First-principles data

DFT-LDA predicts that In4Ga2Te3Se3 (Cm) has a hole effective mass (harmonic mean over directions) of 0.218 m₀. HSE06 hybrid DFT predicts that the V$_\text{I}^{0}$ defect in Li$_3$ClI$_2$ (Imm2, No. 44) (30-site supercell) has a calculated largest energy gap near the Fermi level of 3.162 eV, a calculated energy gap between occupied and unoccupied states of 1.099 eV, a total spin moment m$_s$ of the cell of 1 Bohr magnetons and a largest local spin magnetic moment μ$_{spin}$ of 0.037 Bohr magnetons. In experiments on Zn2SiO4 (trigonal, R-3), the formation enthalpy is -1642 kJ/mol. DFT-LDA gives Zn2SiO4 (I-42m) (remark: doubtful: it includes the strain energy of another functional's geometry) a ΔE$_f$ of -2.26 eV atom⁻¹. rev-vdW-DF2 predicts that a (010)-oriented surface of TaRh$_2$ (Cmmm, No. 65) (6.0 Å thick) has a mean density of states in a window of roughly ±0.2 eV centred on E$_F$ of 0.645 states/eV per atom. HSE12s predicts that RuCo$_2$Ni$_2$Al$_5$ (P4mm, No. 99) has a mean density of states in a window of roughly ±0.2 eV centred on E$_F$ of 0.238 states/eV per atom, a spin polarisation near the Fermi level of 3.03 % and a largest local spin magnetic moment μ$_{spin}$ of 1.611 Bohr magnetons. HSE06 hybrid DFT predicts that Zn$_3$Ga$_5$ (R$\bar{3}$m, No. 166) has a calculated bandgap energy of 0.00 eV. DFT (PBEsol) predicts that a (010) film of La6AgIn5 (about 8 Å thick ({110} on the underlying cubic axes), with Ga for the outermost In) has a mean density of states in a window of roughly ±0.2 eV centred on E$_F$ of 1.139 states/eV per atom. DFT (PBEsol) gives a (010)-oriented surface of Cs$_2$Tl$_3$Cl$_5$ (C2/m, No. 12) (4.6 Å thick) a calculated lowest direct band-gap energy E$_{dir}$ of 3.940 eV. HSE06 hybrid DFT predicts that a (001)-oriented surface of scheelite YNbO$_4$ (5.4 Å thick) has a valence band maximum below the vacuum level of 8.33 eV. DFT (PBEsol) gives a (11-20) film of Ba2MgAu6Al (about 10 Å thick (on the ordered crystal's own axes), with Pt for the outermost Au) a mean nearest-neighbour distance of 2.630 Å, a z$_{max}$ − z$_{min}$ of the atomic positions of 8.361 Å and a substituent–host nearest-neighbor distance in the film of 2.514 Å. r2SCAN meta-GGA gives FrAsH (C2/m) a lattice parameter a of 12.35 Å, a lattice parameter b of 5.808 Å, a cell parameter along the c axis of 5.223 Å, a density ρ of 5.307 g/cm^3, a mean nearest-neighbour distance of 2.088 Å and a ∠(a, c) of the conventional cell of 92.48 °. DFT-LDA gives the (010) surface of SrAgCrTe3 (P21/m) (6.3 Å film) a total magnetic moment per atom of 0.50 μB per atom. PET-OMAD-S (machine-learned potential) predicts that Mg$_4$ZnSn$_3$ (P4/mmm, No. 123) has a cell volume per atom of 21.7 Å3/atom. HSE06 hybrid DFT predicts that the V$_\text{O}^{0}$ defect in Al$_4$CN$_2$O (I$\bar{4}$2m, No. 121) (40-site supercell) has a calculated largest energy gap near the Fermi level of 2.622 eV and a calculated energy gap between occupied and unoccupied states of 2.622 eV. DFT (PBEsol) predicts that the V$_\text{S}^{0}$ defect (site 2 of 2) in AgS$_2$ (P2/c, No. 13) (24-site supercell, μ_S at the S-rich limit) has a defect formation enthalpy ΔH$_f$ of 1.23 eV. As measured, Ca4IrO6 (R-3c) has an ordered moment of 0.42 μB (for Ir, taking the moments' arrangement from a calculation, at 4 K, by neutron diffraction, on a powder). r²SCAN+D3(BJ)-ATM gives Ca4IrO6 (R-3c) a largest local spin magnetic moment μ$_{spin}$ of 0.510 Bohr magnetons. DFT (PBEsol) gives the V$_\text{Ba}^{0}$ defect in Ba$_2$TaAs$_3$ (Cmcm, No. 63) (24-site supercell) a mean density of states in a window of roughly ±0.4 eV centred on E$_F$ of 0.230 states/eV per atom. DFT (PBEsol) predicts that Bi substituting for W in VWCr2 (P4/mmm) (1 in 8) has an energy of substitution of 2.68 eV. PET-OMat-S (machine-learned potential) predicts that SrPtGa$_2$Si (Fmm2, No. 42) has a cell volume per atom of 20.3 Å3/atom. PET-OMat-S (machine-learned potential) gives GdPd$_2$Ga$_3$ (P6/mmm, No. 191) a G$_{Hill}$ of 48.96 GPa, a Young's modulus (Voigt–Reuss–Hill average) of 126.5 GPa, a c$_{11}$ of 153.3 GPa, a c$_{12}$ of 64.95 GPa, a c$_{13}$ of 69.42 GPa and a c$_{33}$ of 206.0 GPa. r2SCAN meta-GGA predicts that NaLi$_4$NBr$_2$ (R$\bar{3}$m, No. 166) has a ΔE$_f$ of -1.14 eV atom⁻¹. r2SCAN meta-GGA gives a (001)-oriented surface of KHfO$_3$ (C2/c, No. 15) (8.3 Å thick) a mean nearest-neighbour distance of 2.003 Å, a z$_{max}$ − z$_{min}$ of the slab's atomic positions of 7.548 Å and a shortest interatomic distance of 1.521 Å. PET-MAD-S 1.6 (machine-learned potential) predicts that Nb$_2$Mo$_4$IrRh (Pm, No. 6) has a cell volume per atom of 15.8 Å3/atom. WC predicts that a (110)-oriented surface of MgZrPdZn (F$\bar{4}$3m, No. 216) (18.3 Å thick) (remark: doubtful: it includes the strain energy of another functional's geometry) has a specific surface energy of 1.76 J m-2.